delta′-dititanium nitride (I4_1/amd), -1% isotropic strain within the (100) plane | LDA | calculated band gap 0.00 eV
Ca2N (dicalcium nitride) (R-3m), P = 4.5 GPa | PBEsol | D(E) averaged from about 0.2 eV below to about 0.2 eV above E_F 0.326 states/eV per atom | average v_F 4.192 10⁵ m/s | unscreened plasma energy averaged over polarisation directions 2.762 eV | in-plane Drude plasma frequency 3.282 eV | Drude ħω_p (c-axis component) 1.162 eV | ⟨ρλ⟩ (orientational average) 29.23 10⁻¹⁶ Ω m² [observed: Ca2N (R-3m) at ambient pressure: plasma energy = 2.78 eV (Drude-Lorentz fit to reflectivity)]
HfTiSi2 (Cmmm) | optB86b-vdW | calculated band gap 0.00 eV
Hg2ZnS2Se (Imm2), on the lattice of Cd2ZnS2Se | vdW-DF-cx | calculated lowest direct bandgap 0.151 eV
Ru7Co (P4/mmm), uniaxially strained by -0.8% along [001] | r2SCAN | calculated band gap 0.00 eV
SnZnO2 (P4mm) | rVV10 | E_f -1.28 eV atom⁻¹
Co4GeSi3 (R3) | PBEsol | lattice parameter along the a axis 6.256 angstrom | c 7.713 angstrom | theoretical density 7.483 g/cm³ | ⟨d_NN⟩ 2.313 angstrom
Fe5Co3Pt2 (P4/mmm) | MACE-MPA-0 (machine-learned potential) | volume 12.7 Å3/atom
Sr2ZrRuO6 (P4/mmm) | AM05 (remark: not the ground state; doubtful) | largest on-site spin moment 0.002 Bohr magnetons
MnPdCoNi5 (Pmm2) | PBEsol | E_f 0.01 eV atom⁻¹
MgCdS2 (R3m), -1% isotropic strain within the (0001) plane | PET-OMat-S (machine-learned potential) | lowest optical phonon frequency at Γ (imaginary shown as negative) 58.91 cm^-1
HgZnSeTe (R3m), -3% biaxial strain in the (10-10) plane | LDA | volume 26.7 Å3/atom
GeSi2N4 (Pm), (001) biaxial strain, ε_∥ = +2.4%, ε_⊥ = 0 | PBEsol | m_e* 0.38 mₑ
Mg2ZnO3 (P-3m1), (0001) biaxial strain, ε_∥ = +2%, ε_⊥ = 0 | LDA | ⟨d_NN⟩ 2.111 angstrom | smallest first-neighbour distance of oxygen 2.103 angstrom | first-shell O bond distance (max.) 2.137 angstrom
Cs2LiScCl6 (R-3m) | LDA | m_e* 2.00 mₑ
orthorhombic bismuth manganite | PBE+U | volume 12.5 Å3/atom
spinel disodium tungstate | PBEsol | calculated lowest direct bandgap 4.979 eV
δ-CsPbI3 (Pnma), +1.2% shear strain between [001] and [010] | PBEsol | ⟨d_NN⟩ 3.290 angstrom | smallest first-neighbour distance of iodine 3.079 angstrom | first-shell I bond distance (max.) 3.337 angstrom
TaWS3Te (P3m1) | r2SCAN | D(E) averaged from about 0.2 eV below to about 0.2 eV above E_F 0.410 states/eV per atom
Cu2SbBr (P3m1) | optB88-vdW | calculated band gap 0.00 eV
Al2PAs (P3m1), uniaxially strained by -2% along [0001] | GFN1-xTB (tight binding) | volume 21.2 Å3/atom
Cu2GaInO4 (P-3m1) | r2SCAN | E_f -1.36 eV atom⁻¹
AuCu3-type YIn3 (Pm-3m) | PBE | lattice parameter along the a axis 4.651 angstrom | theoretical density 7.151 g/cm³ | ⟨d_NN⟩ 3.289 angstrom [observed: a = 4.594 Å (300 K, X-ray diffraction)]
In2Ga2AlN5 (Imm2), +2% biaxial strain in the (001) plane, other dimensions held | LDA | m_e* 0.10 mₑ
ScInSiGeO7 (P1), +2.4% biaxial strain in the (001) plane, other dimensions held | r²SCAN+D3(BJ)-ATM | m_e* 0.44 mₑ
TiReS4 (P-6m2), P = 6 GPa | PBEsol | D(E) averaged from about 0.2 eV below to about 0.2 eV above E_F 0.798 states/eV per atom
CsLuC2O6 (C2/c) | r2SCAN (remark: doubtful) | hole conductivity effective mass (directional harmonic mean) 2.939 mₑ
LaLuO3 (lanthanum lutetium oxide) (C2/m), uniaxially strained by +2% along [100] | PBEsol (remark: doubtful) | hole conductivity effective mass (directional harmonic mean) 2.033 mₑ
Fe4PbMn3O12 (Immm) | PBE+U | lattice parameter along the a axis 7.557 angstrom | lattice parameter b 7.560 angstrom | c 7.584 angstrom
CdZnO2 (R3m) | PBE+D3(BJ) (remark: doubtful: so small a gap may close between the k-points) | calculated band gap 0.02 eV
SrAgBi (P6_3/mmc) | PBE | lattice parameter along the a axis 4.938 angstrom | c 8.797 angstrom | theoretical density 7.230 g/cm³ | ⟨d_NN⟩ 3.101 angstrom [observed: a = 4.876, c = 8.48 Å]
In3GaSb4 (P-43m) | PBE+D3 (remark: doubtful; without LO-TO splitting) | highest optical phonon frequency at Γ 173 cm^-1